Calculated properties

RPBE+D3 run on cubic AlAs finished: mean atomic volume = 23.2 Å³/atom [experiment: volume = 22.67 Å³/atom (diffraction)]